Computed values

## orthorhombic CoNiCu in No. 44
GGA-PBE results
E_f: 0.09 eV per atom

## α-Ge (001), 9.9-Å-thick slab passivated with hydrogen
MS2 results
computed band gap E_g: 1.52 eV

## trigonal SnGe₄Si (112̄0) in No. 156, 4.1-Å-thick slab passivated with hydrogen
rev-vdW-DF2 results
EA: 3.43 eV

## hexagonal MnSb (101̄0) in No. 194, 10.3-Å-thick slab
vdW-DF2 results
magnetic moment: 1.59 μB/atom

## Ti3Cu2Al2 in I4mm, Pt substituting for Cu (site 2 of 2), 10% Pt
GGA-PBEsol results
DOS within ~0.4 eV of E_F: 0.706 states/eV per atom

## hexagonal MoRuN₂ (112̄0) in No. 194, 4.3-Å-thick slab
PET-OMat-S (machine-learned potential) results
surface energy: 1.75 J/m2

## Ti₂InC MAX phase, silver substitutional on indium, 12.5% Ag doping
r2SCAN meta-GGA results
DOS within ~0.4 eV of E_F: 0.418 states/eV per atom

## Na3Li3Sb2 in P3m1, (11-20) surface, 7.6 Å film
PBE+D3 results
computed lowest direct bandgap: 0.674 eV

## B2 ScAg (110) in No. 221, 9.7-Å-thick slab
r²SCAN+rVV10 results
remark: doubtful: it includes the strain energy of another functional's geometry
surface energy: 1.41 J/m2

## monoclinic In₂GaAl₄PAs₆ in No. 8
MACE-MPA-0 (machine-learned potential) results
isotropic shear modulus μ (Hill approximation): 30.03 GPa
Young's modulus E in the Hill approximation: 78.97 GPa
highest zone-center phonon frequency of the computed cell: 395.8 1/cm
formation energy referenced to the Cm phases of Ga₃Al₄PAs₆ and In₃Al₄PAs₆: 1.949 meV atom⁻¹

## CdI2-type SnSe₂, 2D slab, layer count 3
PBEsol+D3 results
valence band maximum below the vacuum level: 5.82 eV

## rhombohedral CoNiSi₄ in No. 166, neutral nickel vacancy, supercell of 24 atoms
GGA-PBE results
DOS within ~0.4 eV of E_F: 0.259 states/eV per atom

## beta-Y2Si2O7 in C2/m, (110) surface, 16.3 Å film
r2SCAN meta-GGA results
surface energy: 1.13 J/m2

## RuAl2 in I4/mmm, (110) surface, 13.3 Å film
HSE06 hybrid DFT results
computed band gap E_g: 0.00 eV
expt.: bulk RuAl2 (Fddd): band gap 0.3 eV (polycrystal, 95% dense, Arrhenius fit of resistivity above 500 K)

## tetragonal ordered Hf₀.₂₅Ti₀.₂₅Zr₀.₅O₂ in No. 111, neutral zirconium vacancy, supercell of 24 atoms
GGA-PBE results
mean outward displacement of first-shell atoms from the defect site: 0.219 angstrom
maximum change in position of a host atom: 0.283 angstrom

## monoclinic ordered Ta₁.₅Nb₀.₅C in No. 10
r2SCAN meta-GGA results
E_f: -0.70 eV per atom

## CuPt-ordered In2AsSb in R3m
GGA-PBEsol results
lattice parameter along the a axis: 4.460 angstrom
c-axis lattice parameter: 21.88 angstrom
mass density: 5.633 g/cm3
⟨d_NN⟩: 2.686 angstrom
shortest interatomic distance d_min: 2.636 angstrom

## monoclinic ordered Hf₀.₂₅Zr₀.₅Ti₀.₂₅Se₂ in No. 10, 2D slab, 1L
DFT-LDA results
remark: doubtful: it includes the strain energy of another functional's geometry
E_f: -1.26 eV per atom

## hexagonal MoNbN₂ in No. 187
GGA-PBE results
remark: doubtful
DOS within ~0.4 eV of E_F: 0.477 states/eV per atom

## monoclinic ZnPTe₃ in No. 12, 2D slab, layer count 2
PBE+D2 results
valence band maximum below the vacuum level: 4.76 eV

## rhombohedral PdIr in No. 166
PET-OMAD-S (machine-learned potential) results
E_f: 0.03 eV per atom

## orthorhombic ordered Si₀.₅Ge₀.₅ in No. 36, neutral silicon vacancy, biaxially strained by +2.4% in the (101̄0) plane, cell of 32 atoms
GGA-PBEsol results
mean outward displacement of first-shell atoms from the defect site: -0.214 angstrom
maximum change in position of a host atom: 0.322 angstrom

## monoclinic YScTa₂O₈ in No. 3
MS2 results
remark: doubtful: it includes the strain energy of another functional's geometry
E_f: -3.26 eV per atom

## TiV3O8 in Cmmm, neutral V vacancy (site 2 of 2), 24-atom cell
revPBE results
DOS within ~0.4 eV of E_F: 0.068 states/eV per atom
spin polarization near E_F: 37.03 %
total magnetic moment per cell: 1 μB
highest spin moment of any atom: 0.465 μB

## cubic Cu₄OSe in No. 215
GGA-PBEsol results
E_f: -0.09 eV per atom

## InGaP2 in P3m1, Pb substituting for In (site 3 of 3), 1 in 9
GGA-PBE results
substitution energy: 1.46 eV

## tetragonal RuNiSi₄ (101) in No. 123, 6.4-Å-thick slab
GGA-PBEsol results
work function φ: 5.07 eV

## hexagonal ZrN (101̄0) in No. 194, 11.0-Å-thick slab
GGA-PBEsol results
DOS within ~0.2 eV of E_F: 0.410 states/eV per atom

## K2MgZnF6 in Fm-3m, Tl substituting for Mg, 25% Tl
r²SCAN+D3(BJ) results
total magnetic moment per cell: 1 μB
highest spin moment of any atom: 0.199 μB

## rhombohedral BiFeO₃, neutral iron vacancy, 30-atom simulation cell, with respect to the elemental phases
GGA-PBE results
E_form: 3.04 eV

## orthorhombic Ga (010) in No. 64, 19.1-Å-thick slab
GGA-PBEsol results
surface energy: 1.03 J/m2
expt.: Ga (Cmce): mean surface energy 0.77 J/m² (293 K)

## orthorhombic Sb₂Se₃ in No. 62, 2D slab, layer count 2
r²SCAN+D3(BJ) results
EA: 4.15 eV
expt.: Sb2Se3 (Pnma): electron affinity 4.15 eV